First-principles data

## pyrite-type palladium diantimonide
a Pourbaix diagram (r2SCAN, with tabulated energies of ions and oxides) results
share of its atoms other than O and H that dissolve or leave as gas at pH 1 and 0.8 V: 0.0 %
volume of the solids with oxygen that it turns into at pH 1 and 0.8 V, over its own: 1.5
driving force to decompose in water at pH 1 and 0.8 V: 1.28 eV per atom